{"formula": "AuK₂Sb", "sg": "Cmcm, no. 63", "case": "Se at the Sb position (SeSb), 1 out of 8", "xc": "DFT (r2SCAN)", "a-axis lattice constant [Å]": 10.36, "cell parameter along the b axis [Å]": 7.920, "unit-cell edge length c [Å]": 6.536, "average of the 2 shortest interatomic distances from the doping site [Å]": 2.836, "lattice volume change on a per-atom basis [%]": -1.422}
{"formula": "Al₃Ga₅N₇P", "sg": "Cm, no. 8", "case": "Sn at the Al position (SnAl) (site 2 of 3), 1 out of 6", "xc": "DFT (r2SCAN)", "a-axis lattice constant [Å]": 12.16, "cell parameter along the b axis [Å]": 3.264, "unit-cell edge length c [Å]": 11.30, "average of the 4 shortest interatomic distances from the doping site [Å]": 2.172, "lattice volume change on a per-atom basis [%]": 3.270}
{"formula": "AsS₂SeSn₄", "sg": "P2/m, no. 10", "xc": "DFT (r2SCAN)", "a-axis lattice constant [Å]": 7.118, "cell parameter along the b axis [Å]": 4.120, "unit-cell edge length c [Å]": 7.172}
{"formula": "Fe₂Si₃", "sg": "P-3m1, no. 164", "xc": "DFT (r2SCAN)", "a-axis lattice constant [Å]": 3.807, "unit-cell edge length c [Å]": 4.634}
{"formula": "InTaO4", "sg": "C2", "xc": "DFT (r2SCAN)", "a-axis lattice constant [Å]": 9.664, "cell parameter along the b axis [Å]": 11.58, "unit-cell edge length c [Å]": 7.096, "theoretical density [g cm⁻³]": 8.180, "mean nearest-neighbour distance [Å]": 1.965, "conventional unit cell angle β [deg]": 132.6}
{"formula": "Al₃Co", "sg": "Cmcm, no. 63", "xc": "DFT (r2SCAN)", "a-axis lattice constant [Å]": 2.896, "cell parameter along the b axis [Å]": 9.286, "unit-cell edge length c [Å]": 8.060}
{"formula": "BiLaO₂Se", "sg": "P2₁/m, no. 11", "xc": "hybrid DFT (HSE06)", "a-axis lattice constant [Å]": 6.840, "cell parameter along the b axis [Å]": 4.094, "unit-cell edge length c [Å]": 7.857, "theoretical density [g cm⁻³]": 7.234, "mean nearest-neighbour distance [Å]": 2.460, "conventional unit cell angle β [deg]": 106.8}
{"formula": "Sn₂Sr", "sg": "P-3m1, no. 164", "case": "Bi at the Sn position (BiSn), 1 out of 18", "xc": "DFT (r2SCAN)", "a-axis lattice constant [Å]": 4.618, "unit-cell edge length c [Å]": 5.428, "average of the 3 shortest interatomic distances from the doping site [Å]": 3.058, "lattice volume change on a per-atom basis [%]": 0.952}
{"formula": "Ag₆F₈Ni", "sg": "R-3, no. 148", "xc": "DFT (PBEsol)", "a-axis lattice constant [Å]": 7.050, "unit-cell edge length c [Å]": 13.90}
{"formula": "AuMg₄PdPt₂", "sg": "R-3m, no. 166", "case": "Ag at the Pt position (AgPt), 1 out of 8", "xc": "DFT (r2SCAN)", "a-axis lattice constant [Å]": 4.504, "unit-cell edge length c [Å]": 22.07, "average of the 8 shortest interatomic distances from the doping site [Å]": 2.818, "lattice volume change on a per-atom basis [%]": 0.889}
{"formula": "IrTa₄W₃", "sg": "Pmmm, no. 47", "case": "Hf at the Ta position (HfTa) (next to 8 W), 4.17% Hf-doped", "xc": "DFT (r2SCAN)", "a-axis lattice constant [Å]": 3.242, "cell parameter along the b axis [Å]": 4.546, "unit-cell edge length c [Å]": 9.042, "average of the 8 shortest interatomic distances from the doping site [Å]": 2.829, "lattice volume change on a per-atom basis [%]": 0.288}
{"formula": "andalusite (Al₂O₅Si)", "case": "As at the Si position (AsSi), 1 out of 4", "xc": "hybrid DFT (HSE06)", "a-axis lattice constant [Å]": 7.814, "cell parameter along the b axis [Å]": 7.921, "unit-cell edge length c [Å]": 5.614, "average of the 4 shortest interatomic distances from the doping site [Å]": 1.778, "lattice volume change on a per-atom basis [%]": 1.656}
{"formula": "GeSc₂Se₄", "sg": "R3m, no. 160", "case": "S at the Se position (SSe) (site 1 of 4), 1 out of 16", "xc": "r2SCAN+rVV10", "a-axis lattice constant [Å]": 3.800, "unit-cell edge length c [Å]": 40.56, "average of the 3 shortest interatomic distances from the doping site [Å]": 2.480, "lattice volume change on a per-atom basis [%]": -0.856}
{"formula": "BCo₄La", "sg": "P6/mmm, no. 191", "xc": "DFT (r2SCAN)", "a-axis lattice constant [Å]": 5.159, "unit-cell edge length c [Å]": 6.714, "experimental value": "a = 5.172 Å (CeCo4B type, 298 K)"}
{"formula": "In₃La₃RhSi₂", "sg": "P31m, no. 157", "case": "Pb at the In position (PbIn), 1 out of 9", "xc": "DFT (r2SCAN)", "a-axis lattice constant [Å]": 7.498, "unit-cell edge length c [Å]": 4.506, "average of the 12 shortest interatomic distances from the doping site [Å]": 3.253, "lattice volume change on a per-atom basis [%]": 0.699}
{"formula": "Ge₆SiSn₅", "sg": "P1, no. 1", "xc": "DFT (r2SCAN)", "a-axis lattice constant [Å]": 4.265, "cell parameter along the b axis [Å]": 7.411, "unit-cell edge length c [Å]": 11.32}
{"formula": "Rh₄Sc₅Sn", "sg": "P4/mmm, no. 123", "xc": "DFT (r2SCAN)", "a-axis lattice constant [Å]": 3.171, "unit-cell edge length c [Å]": 17.73, "theoretical density [g cm⁻³]": 7.032, "mean nearest-neighbour distance [Å]": 2.815, "shortest interatomic distance [Å]": 2.772}
{"formula": "MoRu5Co", "sg": "P3m1", "case": "Cu substituting for Ru (site 4 of 10), 10% Cu", "xc": "DFT (PBEsol)", "a-axis lattice constant [Å]": 2.679, "unit-cell edge length c [Å]": 29.56, "average of the 12 shortest interatomic distances from the doping site [Å]": 2.656, "lattice volume change on a per-atom basis [%]": -0.688}
{"formula": "BC₃Hf₄", "sg": "Pm-3m, no. 221", "case": "O at the B position (OB), 1 out of 4", "xc": "DFT (r2SCAN)", "a-axis lattice constant [Å]": 4.659, "average of the 6 shortest interatomic distances from the doping site [Å]": 2.335, "lattice volume change on a per-atom basis [%]": -1.015}
{"formula": "monteponite (CdO)", "case": "As at the O position (AsO), 1 out of 16", "xc": "DFT (r2SCAN)", "a-axis lattice constant [Å]": 4.775, "average of the 6 shortest interatomic distances from the doping site [Å]": 2.564, "lattice volume change on a per-atom basis [%]": 4.462}
{"formula": "CuNi2TeO6", "sg": "R3", "case": "Al substituting for Cu, 1 in 4", "xc": "DFT (r2SCAN)", "remark": "doubtful", "a-axis lattice constant [Å]": 5.104, "unit-cell edge length c [Å]": 13.79, "average of the 3 shortest interatomic distances from the doping site [Å]": 1.892, "lattice volume change on a per-atom basis [%]": -0.632}
{"formula": "Na2AgSbBr6", "sg": "R3", "case": "I substituting for Br (site 1 of 2), 1 in 24", "xc": "DFT (r2SCAN)", "a-axis lattice constant [Å]": 7.316, "unit-cell edge length c [Å]": 19.69, "average of the 4 shortest interatomic distances from the doping site [Å]": 3.059, "lattice volume change on a per-atom basis [%]": 0.966}
{"formula": "CrCuS₃Sr", "sg": "P2₁/m, no. 11", "case": "F at the S position (FS) (next to 3 Cr), 8.33% F-doped", "xc": "DFT (r2SCAN)", "a-axis lattice constant [Å]": 7.484, "cell parameter along the b axis [Å]": 3.775, "unit-cell edge length c [Å]": 8.393, "average of the 3 shortest interatomic distances from the doping site [Å]": 2.406, "lattice volume change on a per-atom basis [%]": -0.949}
{"formula": "tetragonal LaVO4", "sg": "I41/amd", "case": "H substituting for O, 12.5% H", "xc": "hybrid DFT (HSE06)", "a-axis lattice constant [Å]": 7.447, "unit-cell edge length c [Å]": 6.600, "d_avg (doped site to nearest atom) [Å]": 1.712, "lattice volume change on a per-atom basis [%]": 0.815}
{"formula": "AlCu₃Sc₂", "sg": "P6₃/mmc, no. 194", "xc": "DFT (r2SCAN)", "a-axis lattice constant [Å]": 5.145, "unit-cell edge length c [Å]": 8.071}
{"formula": "AsTa₃", "sg": "I-4, no. 82", "xc": "DFT (r2SCAN)", "a-axis lattice constant [Å]": 10.34, "unit-cell edge length c [Å]": 5.121, "theoretical density [g cm⁻³]": 14.98, "mean nearest-neighbour distance [Å]": 2.608, "shortest interatomic distance [Å]": 2.603}
{"formula": "GeSi₄Sn₃", "sg": "P-43m, no. 215", "xc": "DFT (r2SCAN)", "a-axis lattice constant [Å]": 5.898}
{"formula": "Ca₆SeTe₅", "sg": "C2/m, no. 12", "xc": "hybrid DFT (HSE06)", "a-axis lattice constant [Å]": 7.730, "cell parameter along the b axis [Å]": 13.38, "unit-cell edge length c [Å]": 7.724, "theoretical density [g cm⁻³]": 4.222, "mean nearest-neighbour distance [Å]": 3.097, "conventional unit cell angle β [deg]": 109.5}
{"formula": "VP2O7", "sg": "C2/c", "xc": "DFT (PBEsol)", "a-axis lattice constant [Å]": 15.18, "cell parameter along the b axis [Å]": 4.203, "unit-cell edge length c [Å]": 9.609, "experimental value": "a = 15.14, b = 4.195, c = 9.573 Å (alpha, monoclinic C2/c, 300 K, on the paper's own axes)"}
{"formula": "GeSi₁₁Sn₂", "sg": "Cm, no. 8", "xc": "DFT (PBEsol)", "a-axis lattice constant [Å]": 6.862, "cell parameter along the b axis [Å]": 3.952, "unit-cell edge length c [Å]": 22.84}
{"formula": "BaCaMg", "sg": "C2/m, no. 12", "xc": "DFT (r2SCAN)", "a-axis lattice constant [Å]": 12.24, "cell parameter along the b axis [Å]": 7.107, "unit-cell edge length c [Å]": 7.489}
{"formula": "As₄IrNi₃Y₂", "sg": "P-4m2, no. 115", "xc": "DFT (r2SCAN)", "a-axis lattice constant [Å]": 4.168, "unit-cell edge length c [Å]": 9.420}